Simulation summary

Crystal, Space group, Case, Theory, Result, lab value
InBSbAs, P3m1, -, GGA-PBE, a 4.001 Å; c 6.837 Å, -
wurtzite AlP, P63mc, "Si substituting for P, 1 in 18", GGA-PBEsol, a 3.863 Å; c 6.381 Å; average distance from the dopant site to its 4 nearest neighbors 2.424 Å; ΔV/V (per-atom volumes) 0.693 %, -
antimony sulfide (Sb2S3), R-3m, -, PBE+D3(BJ), a 3.884 Å; c 27.15 Å; density ρ 4.771 g/cm³; avg. NN distance rNN 2.708 Å; mean interlayer distance 9.051 Å, "Sb2S3 (orthorhombic, Pnma): density = 4.6 g/cm³"
α-Sr2VO4, -, -, GGA-PBE, a 3.827 Å; c 12.75 Å; density ρ 5.161 g/cm³; avg. NN distance rNN 2.110 Å; smallest interatomic separation 1.913 Å, "a = 3.834, c = 12.587 Å (K2NiF4 type, 200 K, neutron powder diffraction)"
φ-AgIn2, -, -, GGA-PBE, a 6.948 Å; c 5.815 Å; density ρ 7.987 g/cm³; avg. NN distance rNN 2.971 Å; smallest interatomic separation 2.908 Å, "a = 6.883, c = 5.615 Å (CuAl2 type)"
CuMnO2, P-1, -, GGA-PBEsol, a 2.840 Å; lattice parameter b 3.078 Å; c 5.867 Å, "a = 2.88 Å (2 K, neutron powder diffraction, on the paper's own axes)"
In3PAsSb, Cm, "sulfur-for-antimony substitution, 25% S doping", r²SCAN, a 14.46 Å; lattice parameter b 4.352 Å; c 6.168 Å; average distance from the dopant site to its 4 nearest neighbors 2.690 Å; ΔV/V (per-atom volumes) -1.088 %, -
ordered SnS0.5Se0.5, Pmn21, "aluminum-for-tin substitution (next to 3 Se), 6.25% Al doping", rVV10, a 4.108 Å; lattice parameter b 11.91 Å; c 4.410 Å; average distance from the dopant site to its 3 nearest neighbors 2.533 Å; ΔV/V (per-atom volumes) -1.789 %, -
ordered Ge0.25Si0.75O2, C2, "tin-for-silicon substitution (site 1 of 2), 1 in every 6 substituted", r²SCAN, a 7.164 Å; lattice parameter b 7.129 Å; c 7.056 Å; average distance from the dopant site to its 4 nearest neighbors 1.924 Å; ΔV/V (per-atom volumes) 4.541 %, -
Ge3Si3N8, Pm, -, GGA-PBE, a 7.866 Å; lattice parameter b 3.014 Å; c 7.895 Å, -
Li4La2TlIn, R-3m, -, GGA-PBE, a 5.040 Å; c 24.70 Å, -
BaTiO3, Amm2, "V substituting for Ti, 1 in 6", GGA-PBEsol, a 3.960 Å; lattice parameter b 5.640 Å; c 5.646 Å; average distance from the dopant site to its 6 nearest neighbors 1.958 Å; ΔV/V (per-atom volumes) -1.348 %, -
ordered AlP0.5As0.5, R3m, -, GGA-PBE, a 3.975 Å; c 19.48 Å, -
WAl5 intermetallic, P6322, "silicon-for-aluminum substitution (site 2 of 3), 1 in every 30 substituted", GGA-PBE, a 4.905 Å; c 8.863 Å; average distance from the dopant site to its 12 nearest neighbors 2.774 Å; ΔV/V (per-atom volumes) -0.499 %, -
molybdenum mononitride (MoN), P63/mmc, "phosphorus-for-nitrogen substitution, 1 in every 16 substituted", GGA-PBEsol, a 2.862 Å; c 11.41 Å; average distance from the dopant site to its 6 nearest neighbors 2.297 Å; ΔV/V (per-atom volumes) 2.994 %, -
BiSb3Se4Te2, -, "iodine-for-selenium substitution (site 4 of 4) in a sheet, 1 in every 8 substituted", GGA-PBEsol, a 4.217 Å; lattice parameter b 7.206 Å; thickness t measured between outermost atomic centres 7.465 Å; average distance from the dopant site to its 3 nearest neighbors 3.193 Å; relative change in area per atom 4.209 %, -
TiS3, P21/m, under +0.75% of biaxial strain in the (001) plane, PBE+D3(BJ), a 4.934 Å; lattice parameter b 3.400 Å; c 8.631 Å, "TiS3 (P21/m): a = 4.948, b = 3.379, c = 8.748 Å (single crystal, single-crystal X-ray diffraction, on the paper's own axes)"
In3AlPAs3, R3m, -, LDA, a 4.162 Å; c 40.79 Å, -
diamond cubic Si, Fd-3m, "B substituting for Si, 1 in 54", GGA-PBE, a 5.439 Å; average distance from the dopant site to its 4 nearest neighbors 2.097 Å; ΔV/V (per-atom volumes) -1.669 %, -
Ta2WVP4 (tantalum tungsten vanadium phosphide), P3m1, -, GGA-PBEsol, a 3.228 Å; c 12.90 Å, -
WSeTe, P-6m2, -, rev-vdW-DF2, a 3.415 Å; c 13.61 Å, -
TaIrSi (tantalum iridium silicide), Pnma, "gold-for-iridium substitution, 1 in every 8 substituted", GGA-PBEsol, a 6.383 Å; lattice parameter b 3.775 Å; c 7.301 Å; average distance from the dopant site to its 4 nearest neighbors 2.483 Å; ΔV/V (per-atom volumes) 0.818 %, -
Hg2STe, R3m, "Sb substituting for S, 1 in 7", r²SCAN, a 4.430 Å; c 22.05 Å; average distance from the dopant site to its 4 nearest neighbors 2.720 Å; ΔV/V (per-atom volumes) 1.515 %, -
Sc3Ta3Al2N2, Amm2, -, GGA-PBEsol, a 8.623 Å; lattice parameter b 3.235 Å; c 11.02 Å, -
calcium chloride (CaCl2), -, "slab cut parallel to the (001) plane, ~10 Å thick", GGA-PBEsol, a 6.176 Å; lattice parameter b 6.412 Å; avg. NN distance rNN 2.639 Å; thickness t measured between outermost atomic centres 8.388 Å, -
Hf4Ti2SiGeO16, P-4m2, -, GGA-PBEsol, a 6.688 Å; c 6.228 Å, -
CuSi2P3, P3m1, "selenium-for-phosphorus substitution (next to 4 Si), 1 in every 12 substituted", GGA-PBE, a 3.797 Å; c 9.077 Å; average distance from the dopant site to its 4 nearest neighbors 2.555 Å; ΔV/V (per-atom volumes) 2.160 %, -
Ti2ZnSi, Pmmm, -, GGA-PBE, a 2.788 Å; lattice parameter b 3.862 Å; c 5.547 Å; density ρ 5.260 g/cm³; avg. NN distance rNN 2.740 Å; smallest interatomic separation 2.724 Å, -
InCu3O2 (indium copper oxide), R-3m, -, GGA-PBEsol, a 5.733 Å; c 9.730 Å, -
ScSbSeTe2, -, sheet, r²SCAN, a 4.148 Å; thickness t measured between outermost atomic centres 6.950 Å, -
InGaAsP, Pmc21, -, GGA-PBE, a 4.125 Å; lattice parameter b 7.148 Å; c 6.761 Å; density ρ 4.839 g/cm³; avg. NN distance rNN 2.459 Å; smallest interatomic separation 2.385 Å, -
La2GaAlO6 (lanthanum gallium aluminum oxide), R-3, "mercury-for-gallium substitution, 1 in every 4 substituted", GGA-PBE, a 5.577 Å; c 13.49 Å; average distance from the dopant site to its 6 nearest neighbors 2.238 Å; ΔV/V (per-atom volumes) 3.854 %, -